Calculated properties

We ran PET-OMat-S (machine-learned potential) on RuTa$_{4}$ in I4/m (remark: without LO-TO splitting) and found that its maximum zone-center phonon frequency (no LO-TO splitting) is 192 cm-1.

When AlAuS$_{2}$ in I-42d is calculated with PET-OMAD-S (machine-learned potential) (remark: without LO-TO splitting), the maximum zone-center phonon frequency (no LO-TO splitting) is 434 cm-1.

When AgSnSb in F-43m is calculated with vdW-DF-cx (remark: without LO-TO splitting), the maximum zone-center phonon frequency (no LO-TO splitting) is 114 cm-1.

We ran MACE-MPA-0 (machine-learned potential) on CdPb$_{3}$Se$_{4}$ in P4/mmm (remark: without LO-TO splitting) and found that its maximum zone-center phonon frequency (no LO-TO splitting) is 166 cm-1.

When AlTi$_{3}$Zr$_{3}$Hf in P3m1 is calculated with PET-OMAD-S (machine-learned potential) (remark: without LO-TO splitting), the maximum zone-center phonon frequency (no LO-TO splitting) is 293 cm-1.

We ran PBEsol on double perovskite WCdBa$_{2}$O$_{6}$ (remark: doubtful; without LO-TO splitting) and found that its maximum zone-center phonon frequency (no LO-TO splitting) is 839 cm-1. In the lab, WCdBa2O6 (Fm-3m) shows a highest zone-centre phonon of 845 cm⁻¹ (powder, Raman).

When Zn$_{3}$CdS$_{3}$Te in R3m is calculated with PBEsol (remark: without LO-TO splitting), the maximum zone-center phonon frequency (no LO-TO splitting) is 291 cm-1.

We ran HSE06 on Zr2WC2 in P4/mbm (remark: without LO-TO splitting) and found that its maximum zone-center phonon frequency (no LO-TO splitting) is 568 cm-1.

We ran MACE-MPA-0 (machine-learned potential) on Au$_{9}$PdAg$_{2}$ in C2/m (remark: without LO-TO splitting) and found that its maximum zone-center phonon frequency (no LO-TO splitting) is 141 cm-1.

When NbCoSi in F-43m (on the lattice of MoCoSi) is calculated with PBEsol (remark: without LO-TO splitting), the maximum zone-center phonon frequency (no LO-TO splitting) is 365 cm-1.

We ran MACE-MPA-0 (machine-learned potential) on Co$_{4}$MnV$_{5}$ in P4/mmm (remark: doubtful: it relaxed to a cell whose proportions differ from the given one's by over 8%; without LO-TO splitting) and found that its maximum zone-center phonon frequency (no LO-TO splitting) is 256 cm-1.

We ran r2SCAN on Si in C2/m (remark: without LO-TO splitting) and found that its maximum zone-center phonon frequency (no LO-TO splitting) is 542 cm-1. Measurements on Si (diamond, Fd-3m) find a highest zone-centre phonon of 520.2 cm⁻¹ (single crystal, 298 K, Raman scattering).

We ran HSE06 on Al$_{4}$GaRhSc in P4/mmm (remark: without LO-TO splitting) and found that its maximum zone-center phonon frequency (no LO-TO splitting) is 364 cm-1.

We ran PBEsol on W$_{7}$Ta in I4/mmm (remark: without LO-TO splitting) and found that its maximum zone-center phonon frequency (no LO-TO splitting) is 212 cm-1.

When Cu$_{8}$PtFe$_{2}$ in C2/m is calculated with EAM (force field) (remark: without LO-TO splitting), the maximum zone-center phonon frequency (no LO-TO splitting) is 276 cm-1.

We ran rVV10 on C$_{8}$H$_{6}$I$_{2}$N$_{2}$ in Pca2$_{1}$ (remark: without LO-TO splitting) and found that its maximum zone-center phonon frequency (no LO-TO splitting) is 3363 cm-1.